When NaSr2AcTeSe3 in Pm, no. 6 is calculated with DFT-PBEsol, the electron effective mass m* is 0.43 m_0.
When AgF2H in P63/mmc, no. 194 is calculated with DFT-PBEsol (remark: without LO-TO splitting), the top zone-centre optical mode is 2176 cm^-1.
We ran HSE12 on TbRu2B2 in I4/mmm, no. 139 and found that its total magnetic moment per atom is 1.22 μB per atom.
We ran DFT (LDA) on YScZnAg in F-43m and found that its DOS near EF (about ±0.2 eV) is 0.971 states/eV per atom and its average band velocity magnitude at EF is 3.202 10⁵ m/s.
When PbHg3SeTe3 in R3m, no. 160 is calculated with DFT (LDA), the ΔHf is -0.11 eV per atom.
We ran GFN1-xTB (tight binding) on WMo2S5Te in P3m1, no. 156 (under biaxial strain of -0.5% in the (0001) plane) (remark: doubtful: it relaxed to a cell whose proportions differ from the given one's by over 8%) and found that its average volume per atom is 17.2 Å³ per atom.
When Nb2Ti3Ir in R-3m, no. 166 is calculated with DFT-r2SCAN, the DOS near EF (about ±0.2 eV) is 0.926 states/eV per atom.
We ran DFT-PBEsol on Lu2Al2GaN5 in R-3m, no. 166 (ε_[1-100] = -3.6%, uniaxial) and found that its min. optical phonon freq. at Γ (imag. as negative) is 58.53 cm^-1, its average high-frequency dielectric constant is 8.080 and its directionally averaged long-wavelength refractive index is 2.843.
We ran DFT-PBEsol on InS in Pnnm (-1% biaxial strain in the (100) plane) and found that its calculated electronic band gap is 0.93 eV. Measurements on unstrained InS (Pnnm) find a band gap of 1.9 eV (single crystal, 300 K, optical measurements).
We ran DFT (LDA) on Ge2Sn2TeSSe2 in Cm, no. 8 (remark: doubtful: it includes the strain energy of another functional's geometry) and found that its ΔHf is -0.28 eV per atom.
We ran DFT (LDA) on rhombohedral perovskite lanthanum aluminate (under biaxial strain of +2.4% in the (10-10) plane) and found that its calculated minimum direct band gap is 3.638 eV. Experimentally, unstrained LaAlO3 (R-3c) has a band gap of 5.6 eV (single crystal, optical measurement).
When Rb2ZnH4 in I4/mmm, no. 139 is calculated with DFT-HSE06, the calculated minimum direct band gap is 3.223 eV.
When KCuS in Pnma is calculated with DFT-r2SCAN, the ΔHf is -0.88 eV per atom.
We ran AM05 on Mg2SnSiN4 in I-42m (at 8 GPa) and found that its average high-frequency dielectric constant is 5.122, its directionally averaged long-wavelength refractive index is 2.263 and its birefringence Δn (ne − no) is -0.173.
When IrRhCuSi in F-43m is calculated with DFT-PBEsol (remark: without LO-TO splitting), the top zone-centre optical mode is 271 cm^-1.
When Y2AlInI8 in P-1, no. 2 is calculated with DFT-HSE06 (remark: doubtful: it includes the strain energy of another functional's geometry), the enthalpy of mixing ΔH_mix from the C2/m end members YAlI4 and YInI4 is 2.840 meV per atom.
We ran MACE-MPA-0 (machine-learned potential) on Cs2KNaOI2 in Immm, no. 71 and found that its ΔHf is -1.44 eV per atom.
We ran r2SCANh+SOC on In4P2AsSb in P3m1 (-1% biaxial strain in the (0001) plane) and found that its calculated minimum direct band gap is 0.360 eV, its elastic strain energy is 2.333 meV per atom and its average of the two in-plane principal stresses (tension taken as positive) is -1.318 GPa.
When Hg4SnPb3S4 in P3m1, no. 156 is calculated with DFT-HSE06 (remark: doubtful: it relaxed to a cell whose proportions differ from the given one's by over 8%), the electron effective mass m* is 0.26 m_0.
We ran DFT-r2SCAN on BaCdMgTe3 in Cmcm, no. 63 and found that its mh* (harmonic average over directions) is 0.608 m_0.
When MgCdAl4O8 in F-43m is calculated with DD-PBE0, the calculated electronic band gap is 6.79 eV.
When Hg7S5Te2 in R3m, no. 160 is calculated with DFT (LDA) (remark: doubtful: it includes the strain energy of another functional's geometry), the ΔHf is -0.19 eV per atom.
When Ba2SrS3 in Immm is calculated with SOGGA11 (remark: without LO-TO splitting), the top zone-centre optical mode is 183 cm^-1.
We ran r2SCAN+D3(BJ) on PdSe2I6 in P-1 (at 4 GPa) and found that its a-axis lattice constant is 4.222 Å, its lattice parameter b is 7.309 Å, its c is 10.10 Å, its ρ is 6.164 g cm⁻³, its average distance from each atom to its closest neighbor is 2.552 Å and its average distance from the I site to its first coordination shell is 2.607 Å.
We ran DFT-HSE06 on CdNiC2O6 in R-3 (-2% biaxial strain in the (0001) plane) (remark: without LO-TO splitting) and found that its top zone-centre optical mode is 1477 cm^-1.
When RbKAs2F8 in C2 is calculated with DFT-r2SCAN, the average volume per atom is 17.8 Å³ per atom.
When In2AlGaB2N6 in P1 (at 4.5 GPa) is calculated with MACE-MPA-0 (machine-learned potential), the average volume per atom is 11.0 Å³ per atom.
We ran PET-OMat-S (machine-learned potential) on Ag4Si in I-42m, no. 121 and found that its bulk modulus B0 is 77 GPa.
When NaLiCdO2 in C2/m, no. 12 (under biaxial strain of +2.25% in the (001) plane) is calculated with HSEsol, the calculated minimum direct band gap is 2.397 eV, the elastic strain energy is 5.293 meV per atom and the average of the two in-plane principal stresses (tension taken as positive) is 2.915 GPa.
When Cs2Ge2O3 in R-3m, no. 166 is calculated with DFT (LDA), the mh* (harmonic average over directions) is 0.211 m_0, the arithmetic mean of the Voigt and Reuss shear moduli is 24.22 GPa, the Young's modulus (Voigt–Reuss–Hill average) is 58.86 GPa, the C11 is 116.6 GPa and the C12 is 30.69 GPa.
When LaHg3Al in I4mm, no. 107 is calculated with DFT-r2SCAN (remark: without LO-TO splitting), the top zone-centre optical mode is 295 cm^-1.
When RbNaZn2Sb2 in P-3m1, no. 164 is calculated with SCAN (remark: doubtful: it includes the strain energy of another functional's geometry), the ΔHf is -0.40 eV per atom.